Computed values

TiSnTe4 [I-4, no. 82] was studied in LMBJ, where its hole effective mass (harmonic mean over directions) equals 0.487 m_e.

In experiments on GaP (F-43m), the band gap is 2.26 eV (cubic, 300 K). Within HSE06, zinc-blende GaP [F-43m] is found to have a calculated band gap Eg of 2.3 eV.

Li2AgBiBr6 [R3, no. 146] ((0001) in-plane biaxial strain of +3%) was studied in r2SCAN+D3(BJ), where its calculated band gap Eg equals 3.0 eV.

Within MACE-MPA-0 (machine-learned potential), Ru5Ag3 [Amm2, no. 38] is found to have a lowest ω_opt(Γ) (< 0 if imaginary) of 67.47 cm⁻¹.

Sr2Cu2SiGe [P-6m2, no. 187] was studied in r²SCAN, where its ΔEf equals -0.4 eV atom⁻¹.

IrAl5 [Pmmm, no. 47] was studied in MS2, where its density of states within about 0.2 eV of the Fermi energy equals 0.360 states/eV per atom.

Within PBEsol, Ca2Mg3InZn4 [C222, no. 21] is found to have a calculated band gap Eg of 0.0 eV.

Na4Ag2Br5Cl [Cmmm, no. 65] was studied in r²SCAN, where its hole effective mass (harmonic mean over directions) equals 0.866 m_e, its maximum phonon frequency at Γ (simulation cell) equals 189.9 cm⁻¹ and its mixing enthalpy with respect to I4/mmm Na2AgCl3 and I4/mmm Na2AgBr3 equals 9.102 meV/atom.

Ga6P3As2Sb [P3m1] was studied in r²SCAN, where its mean atomic volume equals 22 Å³/atom.

In the lab, Ar (fcc, Fm-3m) shows a band gap of 14.2 eV. hcp argon was studied in GW (G0W0@r2SCAN), where its calculated band gap Eg equals 13.6 eV.

Te4AsP3Cl4 [P3m1, no. 156] was studied in HSE06+D3, where its mean atomic volume equals 27 Å³/atom.

Within optB88-vdW, TiW2 [Fd-3m, no. 227] is found to have a density of states within about 0.2 eV of the Fermi energy of 0.487 states/eV per atom.

Within PBEsol, LaTaAs [P4/nmm, no. 129] (remark: doubtful) is found to have a density of states within about 0.2 eV of the Fermi energy of 0.825 states/eV per atom.

ZnLaPt2Al2 [P-3m1, no. 164] was studied in r²SCAN, where its ΔEf equals -1.0 eV atom⁻¹.

MgCd5Se6 [R3] was studied in HSE06, where its calculated Eg (direct) equals 1.877 eV.

HfMgB4 [P6/mmm, no. 191] (1:1 superlattice) was studied in MACE-MPA-0 (machine-learned potential), where its G_VRH equals 121.0 GPa, its Hill-averaged Young's modulus equals 288.3 GPa, its single-crystal elastic constant C11 equals 442.1 GPa, its single-crystal elastic constant C12 equals 48.48 GPa, its single-crystal elastic constant C13 equals 48.50 GPa and its single-crystal elastic constant C33 equals 263.2 GPa.

Within HSE06, CdPbTeO6 [P312, no. 149] (lattice parameters set to CdSnTeO6 values) is found to have a mean nearest-neighbour (NN) spacing of 1.983 Å and a mean distance between the lead site and the 6 closest atoms of 2.124 Å.

In experiments on unstrained VAl3 (D022, I4/mmm), a = 3.78, c = 8.321 Å. Within r²SCAN, D022 vanadium trialuminide [I4/mmm, no. 139] ((110) in-plane biaxial strain of +1%) is found to have a unit cell dimension a of 3.759 Å, a c-axis lattice parameter of 8.323 Å, a ρ_calc of 3.725 g/cm^3, a mean nearest-neighbour (NN) spacing of 2.641 Å, a shortest V–X distance (X in the first shell) of 2.641 Å and a maximum first-shell V–neighbour separation r_max of 2.804 Å.

MgBe3H4F4 [C2, no. 5] was studied in PET-MAD-S 1.6 (machine-learned potential) (remark: doubtful: the cell and its end members may not have kept one structure), where its mixing enthalpy with respect to I212121 BeHF and I212121 MgHF equals -4.267 meV/atom.

In the lab, unstrained MnAlGe (P4/nmm) shows a band gap of 0 eV (metallic, no gap). Within PBEsol, MnAlGe [I4mm] (on the lattice of MnAlSi) is found to have a calculated band gap Eg of 0.3 eV.

Within HISS+SOC, ordered Ta3Te1.5S0.5 [Amm2, no. 38] (ε_[010] = -1%, uniaxial) is found to have a density of states within about 0.2 eV of the Fermi energy of 0.420 states/eV per atom.

Within r²SCAN, Nb5Si [Cmmm] (on the lattice of Nb5Ga) is found to have a lowest ω_opt(Γ) (< 0 if imaginary) of 79.72 cm⁻¹.

Within r²SCAN, Li2GeSe3 [Imm2, no. 44] ((001) in-plane biaxial strain of +1%) is found to have an E(ε) − E(0) of 0.703 meV/atom and an average in-plane normal stress (+ tensile, − compressive) of 0.473 GPa.

Within r²SCAN, TaZr2TiN4 [Pmm2] is found to have a density of states within about 0.2 eV of the Fermi energy of 0.362 states/eV per atom.

Within MS-PBEl, B19 MoRh ([100], [001] shear strain component = +4.5%) is found to have a density of states within about 0.2 eV of the Fermi energy of 0.723 states/eV per atom, an average electron speed at the Fermi level of 5.122 10⁵ m/s, an E(ε) − E(0) of 11.97 meV/atom and a shear stress component of 5.896 GPa.

Within r2SCAN+SOC, YAu2Al3 [P6/mmm] is found to have a density of states within about 0.2 eV of the Fermi energy of 0.248 states/eV per atom.

Mg2AsPS6 [R3, no. 146] was studied in r2SCAN+D3(BJ), where its lowest ω_opt(Γ) (< 0 if imaginary) equals 96.87 cm⁻¹.

Within SevenNet-l3i5 (machine-learned potential), MgZn4SSe4 [I-4m2, no. 119] (ε_[001] = -2%, uniaxial) is found to have a mean atomic volume of 23 Å³/atom.

Cs2Ag2TiS4 [C222, no. 21] was studied in PBEsol, where its lowest ω_opt(Γ) (< 0 if imaginary) equals 27.01 cm⁻¹, its ε∞ (isotropic average) equals 5.193 and its mean long-wavelength refractive index equals 2.279.

Within r²SCAN, Cs3KTe2 [P-4m2] is found to have a ΔEf of -1.2 eV atom⁻¹.

InSbO3 [R3m] was studied in vdW-DF-C09, where its calculated Eg (direct) equals 3.063 eV.

Ta3WCo2 [Fmm2, no. 42] was studied in HSE06, where its ΔEf equals 0.0 eV atom⁻¹.